When the Ba-Zn compound BaZn₂ in C2/c, No. 15 is calculated with GGA-PBEsol, the volume is 24.4 Å³/atom. When Ni (Fm-3m) is measured, the volume is 10.94 Å³/atom (diffraction). When hcp Ni in P63/mmc is calculated with DFT-LDA, the volume is 10.1 Å³/atom. We ran rev-vdW-DF2 on W₂MoReSe₈ (tungsten molybdenum rhenium selenide) in Imm2, No. 44 and found that its volume is 20.5 Å³/atom. When antiperovskite Ti₃InN (-0.8% uniaxial strain along [001]) is calculated with SevenNet-l3i5+D3(BJ) (machine-learned potential), the volume is 14.3 Å³/atom. When B₂Al₃As₄Sb in Imm2, No. 44 is calculated with PET-OMat-S (machine-learned potential), the volume is 20.6 Å³/atom. Measurements on unstrained VPd3 (I4/mmm) find a volume of 14.34 Å³/atom (diffraction). We ran r²SCAN on L12 VPd₃ (+1% biaxial strain in the (001) plane) and found that its volume is 14.7 Å³/atom. Measurements on BiVO4 (Pbcn) find a volume of 13.51 Å³/atom (diffraction). We ran PET-OMAD-S (machine-learned potential) on tetragonal scheelite BiVO4 in I41/a and found that its volume is 12.6 Å³/atom. When the Fe-Co-Ni compound FeCo₃Ni₄ in Immm, No. 71 is calculated with EAM (force field), the volume is 11.1 Å³/atom. When SrEu4Mg in P4/mmm is calculated with MACE-MPA-0 (machine-learned potential), the volume is 42.0 Å³/atom. When C₆H₈N₂Te₂ in P2₁/c, No. 14 (at 4.5 GPa) is calculated with r2SCAN+D3(BJ), the volume is 10.1 Å³/atom. When the W-Ru-Ni compound W₂Ru₃Ni in Cm, No. 8 (+1.2% biaxial strain in the (100) plane) is calculated with optPBE-vdW, the volume is 14.6 Å³/atom. We ran GGA-PBEsol on InBiS₂ (indium bismuth sulfide) in R3̄m, No. 166 and found that its volume is 25.1 Å³/atom. When the Mo-Co-Ti compound MoCo₂Ti in P4/mmm, No. 123 (at 10 GPa) is calculated with r²SCAN, the volume is 12.2 Å³/atom. When Ta₂GaGe (tantalum gallium germanide) in P6₃/mmc, No. 194 is calculated with GGA-PBEsol, the volume is 17.6 Å³/atom. We ran r2SCAN+rVV10 on CrRuBr₆ (chromium ruthenium bromide) in C2/m, No. 12 and found that its volume is 26.2 Å³/atom. We ran PET-OMat-S+D3(BJ) (machine-learned potential) on C₆Br₄O₆Ru₂ in C2/m, No. 12 and found that its volume is 20.0 Å³/atom. When La₃CuPbS₇ (lanthanum copper lead sulfide) in P6₃, No. 173 is calculated with GGA-PBEsol, the volume is 22.8 Å³/atom. We ran PET-OMat-S (machine-learned potential) on Ta2OsIr2NiZn2 in P-4m2 (remark: doubtful: it relaxed to a cell whose proportions differ from the given one's by over 8%) and found that its volume is 14.8 Å³/atom. We ran GGA-PBEsol on Co3PtCu4 in P2/m (+0.8% biaxial strain in the (001) plane) and found that its volume is 11.6 Å³/atom. We ran PET-MAD-S 1.6 (machine-learned potential) on CuZnGa2 in Cmcm and found that its volume is 15.5 Å³/atom. When stannite Cu₂ZnSiTe₄ in I4̄2m, No. 121 is calculated with PET-OMat-S (machine-learned potential), the volume is 27.3 Å³/atom. We ran GGA-PBEsol on the Cr-Ru compound CrRu₅ in Cmmm, No. 65 and found that its volume is 13.1 Å³/atom. We ran r²SCAN on BaSr₃O₃ (barium strontium oxide) in Imm2, No. 44 and found that its volume is 27.8 Å³/atom. We ran MS-B86bl on Sc4GeTe3 in Pm-3m and found that its volume is 24.4 Å³/atom.